DFT results

CaPbHf2O6 (P4mm, no. 99); SevenNet-l3i5 (machine-learned potential); formation energy -2.9 eV/atom
Hf3ZrO8 (P-42m, no. 111), -2.4% biaxial strain in the (001) plane; DFT (r2SCAN); energy relative to the unstrained cell 26.14 meV/atom; mean in-plane stress, positive in tension -15.94 GPa
strontium zinc tungstate (Sr2ZnWO6) (P21/c, no. 14), +2% biaxial strain in the (001) plane; DFT-LDA; volume 12 Å³/atom; vs measured: unstrained Sr2ZnWO6 (P21/c): volume 12.52 Å³/atom (diffraction)
Ba2NbTiO6 (P4/mmm, no. 123); DFT (PBEsol); lowest optical phonon at the zone centre (negative if imaginary) 97.89 cm⁻¹
Pt2Co2GeSi3 (Pm, no. 6); DFT (PBEsol); density 10.22 g/cm³; mean distance to the nearest neighbour 2.346 Å; lattice constant a 5.290 Å; lattice constant b 3.447 Å; lattice constant c 5.923 Å; β of the conventional cell 90.28 °
Ba2RhVO6 (Fm-3m, no. 225); PBE+U; volume 13 Å³/atom
BaSrIrO4 (I4mm, no. 107); DFT (PBEsol); lattice constant a 3.945 Å; lattice constant c 12.89 Å; density 7.965 g/cm³; mean distance to the nearest neighbour 2.152 Å; shortest distance from O to its first shell of neighbours 1.978 Å; longest distance from O to its first shell of neighbours 2.072 Å
MgSnPbBr6 (P312, no. 149), at 8 GPa; DFT (PBEsol); volume 26 Å³/atom
disodium metasilicate (Na2SiO3) (Cmc21, no. 36), +1.2% biaxial strain in the (010) plane; revPBE; mean electron effective mass 0.48 m_e
Ga5AlN6 (P3m1, no. 156), -0.5% biaxial strain in the (0001) plane; HSE06@PBE; calculated band gap 3.5 eV
InGa2AsSb2 (I-4m2, no. 119), +0.5% uniaxial strain along [100]; DFT (r2SCAN); volume 29 Å³/atom
MgAg6Cl8 (Fm-3m, no. 225); PW91; mean electron effective mass 0.29 m_e
In3Ga3AlAs7 (R3m); PET-MAD-S 1.6+D3(BJ) (machine-learned potential); lowest optical phonon at the zone centre (negative if imaginary) 28.41 cm⁻¹
Ga2TeSe, sheet; rev-vdW-DF2 (remark: doubtful); ionization energy 5.6 eV
Ge2N2O (Cmc21, no. 36), +2.4% uniaxial strain along [001], other dimensions held; DFT (PBE) (remark: doubtful); hole mass (harmonic mean over directions) 1.545 m_e; energy relative to the unstrained cell 5.657 meV/atom
PbSnSeTe (P4/mmm, no. 123), -3% biaxial strain in the (001) plane, other dimensions held; PET-OMat-S (machine-learned potential); energy relative to the unstrained cell 23.09 meV/atom; mean in-plane stress, positive in tension -4.218 GPa
YAgO2 (P-6m2, no. 187), started as P-6m2; WC (remark: doubtful); density of states within about 0.2 eV of the Fermi level 0.119 states/eV per atom
BaPbTi2O6 (Pmm2, no. 25), -1.6% biaxial strain in the (010) plane; DFT (PBEsol); lattice constant a 3.871 Å; lattice constant b 7.942 Å; lattice constant c 4.025 Å; density 7.196 g/cm³; mean distance to the nearest neighbour 2.047 Å; shortest distance from Pb to its first shell of neighbours 2.529 Å
MnCoNi (I4mm); DFT (PBEsol) (remark: not the ground state); formation energy 0.1 eV/atom
YbScSi2 (Amm2); DFT (PBE); lattice constant a 3.747 Å; lattice constant b 4.214 Å; lattice constant c 10.39 Å; density 5.552 g/cm³; mean distance to the nearest neighbour 2.655 Å; shortest distance from Si to its first shell of neighbours 2.426 Å
Sn2GeSe3 (P-3m1, no. 164), +3% biaxial strain in the (10-10) plane, other dimensions held; DFT (PBEsol); energy relative to the unstrained cell 17.73 meV/atom; mean in-plane stress, positive in tension 3.671 GPa
MgAl2 (P-3m1, no. 164); DFT (PBE); density of states within about 0.2 eV of the Fermi level 0.361 states/eV per atom; mean Fermi velocity 11.58 10⁵ m/s
Cs2PdI6 (I4/mmm, no. 139), +0.5% biaxial strain in the (001) plane; DFT (PBEsol); lattice constant a 8.910 Å; lattice constant c 8.960 Å; density 5.293 g/cm³; mean distance to the nearest neighbour 2.972 Å; shortest distance from I to its first shell of neighbours 2.631 Å; longest distance from I to its first shell of neighbours 3.031 Å; vs measured: unstrained Cs2PdI6 (I4/mmm): a = 8.987, c = 9.24 Å (single crystal, single-crystal X-ray diffraction)
GeSi3O8 (P2/m, no. 10); optB88-vdW; mean electron effective mass 0.44 m_e